Simulation summary

Compound & Symmetry & System & Method & Remark & Result & expt. \\
\hline
SiGe & R3m & under +0.5% of biaxial strain in the (0001) plane ({111} on the underlying cubic axes) & PW91 & - & computed widest gap near the Fermi level 0.409 eV; computed gap between filled and empty levels 0.409 eV & Si0.5Ge0.5 (alloy, amorphous): optical gap = 1.45 eV (film, hydrogenated a-Si,Ge:H, about 50 at.% Ge, glow discharge, Tauc plot) \\
(100) CuSbS$_2$ surface & Pnma, orthorhombic & t$_{film}$ = 12.0 Å & PBE+D3(BJ) & doubtful: it includes the strain energy of another functional's geometry & surface energy 0.68 J/m2 & - \\
(11$\bar{2}$0) CuPt-type GaInP$_2$ surface & - & t$_{film}$ = 8.0 Å & GGA-PBEsol & - & surface energy 0.69 J/m2 & - \\
zinc-blende AlP & F-43m & - & B3LYP & - & computed band gap 3.02 eV & band gap = 2.45 eV (300 K, indirect absorption edge) \\
(0001) intermetallic Zr$_2$Ta$_3$ surface & R$\bar{3}$m, rhombohedral & t$_{film}$ = 4.9 Å & GGA-PBEsol & - & mean distance to the nearest neighbour 2.647 Å; distance between the film's outermost nuclei 3.795 Å; shortest distance between two atoms 2.600 Å & - \\
Ni$_2$YB$_2$C & I4/mmm, tetragonal & neutral antisite B on the Ni sublattice (B$_\text{Ni}$), 30-atom supercell & GGA-PBE & doubtful: the average over energy may be far from the value at the Fermi level itself, and can even change the other way & density of states within about 0.4 eV of the Fermi level 0.400 states/eV per atom & - \\
MoW$_2$S$_4$Se$_2$ & - & two-dimensional structure & HSE03 & - & computed widest gap near the Fermi level 1.929 eV; computed gap between filled and empty levels 1.929 eV & - \\
(010) GeSnO$_4$ surface & Cmmm, orthorhombic & t$_{film}$ = 13.1 Å & PBE+D3(BJ) & doubtful: it includes the strain energy of another functional's geometry & surface energy 1.30 J/m2 & - \\
Pb$_3$SnSSe$_2$Te & Pmmm, orthorhombic & - & HSE & doubtful: it includes the strain energy of another functional's geometry & energy of mixing from Pb4SSe2Te and Sn4SSe2Te in the Pmmm structure 3.390 meV/atom & - \\
GaAl4P5 & R3m & (11-20) surface, 3.9 Å film & GGA-PBE & - & ionization energy 5.95 eV & - \\
GaBAl6P8 & P1 & - & GFN1-xTB (tight binding) & - & shear modulus (Hill average) 38.93 GPa; Young's modulus (Hill average) 99.42 GPa; highest zone-centre vibration of the computed cell 473.9 cm⁻¹; energy of mixing from GaAl3P4 and BAl3P4 in the Cc structure 7.874 meV/atom; Poisson's ratio (Hill average) 0.277; Vickers hardness (empirical estimate) 5.878 GPa & - \\
yttrium indium gallium nitride (Y$_3$In$_2$Ga$_3$N$_8$) & Cm, monoclinic & - & PET-OMAD-S (machine-learned potential) & - & highest zone-centre vibration of the computed cell 610.6 cm⁻¹ & - \\